First-principles data

| Compound | System | Theory | Calculated smallest valence-to-conduction band gap at the same k-point [eV] | lab value |
|---|---|---|---|---|
| B1 aluminum nitride | sheared by +1.2% between the [110] and [001] axes | r²SCAN | 6.530 | AlN (F-43m): smallest direct gap = 5.93 eV (film, spectroscopic ellipsometry) |
| vacancy-ordered double perovskite cesium tellurium bromide | with the lattice vectors of Cs2TeCl6 | DD-r²SCANH | 3.511 | - |